| crystal | space group | system | experiment | functional | remark | result |
|---|---|---|---|---|---|---|
| Ge2 N2 O1 | Cmc2_1, No. 36 | - | a = 9.312, b = 5.755, c = 5.105 Å (diffraction, on the paper's own axes) | DFT (PBEsol) | - | lattice constant a 9.344 Å; b-axis length 5.783 Å; cell parameter along the c axis 5.127 Å; D_calc 4.539 g/cc; nearest-neighbor distance averaged over all atoms 1.790 Å; minimum atomic pair distance r_min 1.766 Å |
| ordered Ga0.4Al0.6As0.8Sb0.2 | R3m, No. 160 | - | - | DFT (PBEsol) | - | lattice constant a 4.076 Å; cell parameter along the c axis 49.88 Å |
| CaCu2SnSe4 | I-4 | - | - | DFT (PBEsol) | - | lattice constant a 5.823 Å; cell parameter along the c axis 11.97 Å |
| Co5 Fe1 | Cm, No. 8 | - | - | DFT (PBEsol) | doubtful: the cell may not be fully relaxed | lattice constant a 12.76 Å; b-axis length 2.454 Å; cell parameter along the c axis 9.079 Å |
| Hg1 Mn1 Se1 Te1 | P3m1, No. 156 | - | - | DFT (PBEsol) | not the ground state | lattice constant a 4.382 Å; cell parameter along the c axis 7.102 Å; D_calc 6.496 g/cc; nearest-neighbor distance averaged over all atoms 2.578 Å; minimum atomic pair distance r_min 2.466 Å |
| C2 Ca1 | I4/mmm, No. 139 | - | a = 3.88, c = 6.37 Å (C2 Ca1 I, tI6), density = 2.22 g/cm³ (C11 tetragonal) | DFT (r2SCAN) | - | lattice constant a 3.867 Å; cell parameter along the c axis 6.393 Å; D_calc 2.228 g/cc; nearest-neighbor distance averaged over all atoms 1.691 Å; minimum atomic pair distance r_min 1.252 Å |
| HfNbCN | R3m | - | - | DFT (r2SCAN) | - | lattice constant a 3.182 Å; cell parameter along the c axis 15.70 Å |
| Mo1 S1 Ta1 Te3 | P3m1, No. 156 | Bi replacing Te (site 3 of 3), 16.7% Bi | - | PBE+D3(BJ) | - | lattice constant a 3.442 Å; cell parameter along the c axis 13.41 Å; mean distance between the dopant and its 3 nearest neighbours 2.955 Å; relative change in mean atomic volume -0.448 % |
| CdP2 | Pna21 | - | a = 9.9, b = 5.408, c = 5.171 Å (diffraction, on the paper's own axes) | DFT (r2SCAN) | - | lattice constant a 9.940 Å; b-axis length 5.432 Å; cell parameter along the c axis 5.196 Å |
| Au1 Co2 Sn1 | P-6m2, No. 187 | Pd replacing Au, 12.5% Pd | - | DFT (PBEsol) | - | lattice constant a 3.982 Å; cell parameter along the c axis 4.680 Å; mean distance between the dopant and its 6 nearest neighbours 2.556 Å; relative change in mean atomic volume -0.605 % |
| ordered W0.25Mo0.75S0.75Se1.25 | P3m1, No. 156 | - | - | PBE+D3(BJ) | - | lattice constant a 3.226 Å; cell parameter along the c axis 24.98 Å |
| Cd2SeTe | P1 | - | - | DFT (PBEsol) | - | lattice constant a 4.447 Å; b-axis length 7.261 Å; cell parameter along the c axis 11.74 Å |